First-principles data

GaP; G₀W₀@r2SCAN; least direct gap by G0W0 from r2SCAN 2.89 eV; excess of the least direct gap over the band gap by G0W0 from r2SCAN 0.47 eV [lab value: smallest direct gap = 2.77 eV (298 K, spectroscopic ellipsometry)]
TiCdCs₂Se₄ [Fddd]; r²SCAN; computed Kane energy of the transition across the least direct gap 0.01 eV
Th₃CaAs₄ [Pm3̄m]; PBEsol; resistivity at 300 K 17.7 μΩ cm
CdBi₂Te₃ [P3̄m1]; r²SCAN; energy of formation -0.18 eV per atom
CaCN₂ [R3̄m]; r²SCAN (remark: without LO-TO splitting); top optical phonon 2070 cm⁻¹ [lab value: highest zone-centre phonon = 2031 cm⁻¹ (powder, IR absorption)]
B₂SO₆ [Ibam]; r2SCAN+rVV10; static permittivity 8.6
Heusler Pd2MnAl [Fm-3m]; r²SCAN; density 8.41 g/cm³; energy above competing phases 17 meV/atom; cohesive energy 4.47 eV/atom; states at Fermi level 0.41 per eV per atom
Ta₂Ti [I4/mmm]; BEEF-vdW; computed band gap 0.00 eV
RuRe₂B [Cmc2₁]; r²SCAN; density 16.63 g/cm³; cohesive energy 7.09 eV/atom; states at Fermi level 0.65 per eV per atom
LiAs [P2₁2₁2₁]; HSE06; computed band gap 1.35 eV
Os₃YB₂ [P6/mmm]; PBEsol; energy of formation -0.33 eV per atom
Nb2Be2Ge [P4/mbm]; r²SCAN; net moment 0.00 μB per atom
B2 AuYb; PBEsol with the coupling to phonons; Sommerfeld coefficient γ 5.09 mJ/(mol K²)
vulcanite (CuTe); LDA; volume 21.2 Å³ per atom [lab value: volume = 21.37 Å³/atom (diffraction)]
PtNdSb [P6₃mc]; PBEsol; energy of formation -1.11 eV per atom
NbHSeS [P6₃mc]; optB86b-vdW; density 5.31 g/cm³; energy above competing phases 2 meV/atom
TiCa₂GeO₆ [P2₁/c]; HSE06; computed band gap 4.58 eV
Nb₄Ag₂O₁₁ [Cmm2]; r²SCAN; net moment 0.00 μB per atom
TlSbO₃ [R3̄]; HSE06; energy of formation -1.26 eV per atom
Au₂HgSiTe₄ [I4̄2m]; r2SCAN+rVV10; net moment 0.00 μB per atom
Si₂ON₂ [Cc]; HSE06; computed least direct gap 6.81 eV
BiMg2InO6 [R3]; r²SCAN; volume 11.8 Å³ per atom
Sn₇Sc₂ [Immm]; r²SCAN; volume 25.2 Å³ per atom
Bi2InS4Cl [C2/m]; r2SCAN+rVV10; volume 23.2 Å³ per atom